- cubic HfMnCuRh (F-43m): r²SCAN volume 15.5 Å³ per atom
- tetragonal NbCo2Ga (I4/mmm): r²SCAN volume 13.0 Å³ per atom [experiment: NbCo2Ga (Fm-3m): volume 13.17 Å³/atom (diffraction)]
- RhCu3 (Pmmm): PBEsol+DMFT largest lasting moment of a d shell in the paramagnet 0.217 μB, largest instantaneous moment of a d shell 1.167 μB, mass enhancement of the quasiparticles 1.230
- cubic BaPdF6 (Fm-3m): GGA-PBEsol calculated band gap 2.08 eV